At the BEEF-vdW level, La2NiP (Pnma, orthorhombic) shows a volume of 23.8 Å³/atom. According to PET-OMat-S (machine-learned potential), InBN2 (P-3m1) has a volume of 13.6 Å³/atom. At the SevenNet-l3i5 (machine-learned potential) level, Hf6SiGe5 (C2, monoclinic) shows a volume of 18.3 Å³/atom. At the LDA level, ZrTiTe4 (P2/m, monoclinic) shows a volume of 25.9 Å³/atom. At the r2SCAN level, Nb4P5 (I4/m, tetragonal) (-0.5% biaxial strain parallel to (001)) shows a volume of 17.0 Å³/atom. According to r2SCAN, CsCl-type YSb (Pm-3m) has a volume of 27.5 Å³/atom. Measurements on YSb (Fm-3m) find a volume of 29.28 Å³/atom (diffraction). At the PBEsol level, In8As7Sb (I-42m, tetragonal) shows a volume of 29.0 Å³/atom. According to SevenNet-l3i5+D3(BJ) (machine-learned potential), LiSb3O4Cl2 (Amm2, orthorhombic) has a volume of 16.1 Å³/atom. According to PET-MAD-S 1.6 (machine-learned potential), Rh2Pt3Cu2 (R3m) has a volume of 14.0 Å³/atom. According to SevenNet-0 (machine-learned potential), α-Zn3P2 (P42/nmc, tetragonal) (P = 5 GPa) has a volume of 17.7 Å³/atom. Experimentally, Zn3P2 (P42/nmc) at ambient pressure has a volume of 18.59 Å³/atom (diffraction). According to PBEsol, NiAgCo3 (Cm, monoclinic) has a volume of 11.7 Å³/atom. At the PET-OMat-S (machine-learned potential) level, NbRh (P4/mmm, tetragonal) shows a volume of 16.0 Å³/atom. When it is measured, the volume is 15.38 Å³/atom (diffraction). At the rev-vdW-DF2 level, Ca5Se2I6 (C2/m, monoclinic) shows a volume of 36.8 Å³/atom. According to OFR2, WAu3 (Pmmn, orthorhombic) (+1.5% axial strain in the [010] direction) has a volume of 16.7 Å³/atom. According to LDA, LaCoPtSi2 (P4/nmm, tetragonal) (ferromagnetic) has a volume of 16.4 Å³/atom. At the r2SCAN level, MgCd4O5 (I4/m) (-1% uniaxial strain along [100]) shows a volume of 12.4 Å³/atom. At the SevenNet-0+D3(BJ) (machine-learned potential) level, C2H9N4O4P (Cc, monoclinic) shows a volume of 8.9 Å³/atom. Experiment gives it a volume of 9.31 Å³/atom (293 K, diffraction). According to PBEsol, YBrClI (P-1, triclinic) has a volume of 30.4 Å³/atom. According to r2SCAN+D3(BJ), C2H4Sb4 (Cc, monoclinic) (P = 4.5 GPa) has a volume of 15.2 Å³/atom. At the r2SCAN+D3(BJ) level, NaHTe (P4/nmm, tetragonal) shows a volume of 25.4 Å³/atom. At the MACE-MPA-0 (machine-learned potential) level, CsCrTe2 (R3m, rhombohedral) (+1% biaxial strain parallel to (0001)) shows a volume of 34.2 Å³/atom. According to SevenNet-l3i5 (machine-learned potential), CrP2 (P-6m2, hexagonal) has a volume of 13.8 Å³/atom. According to PBEsol, InB2NSb2 (P3m1, trigonal) has a volume of 17.4 Å³/atom. According to HSE06, AuAlTi2O6 (P4/mmm, tetragonal) has a volume of 10.9 Å³/atom.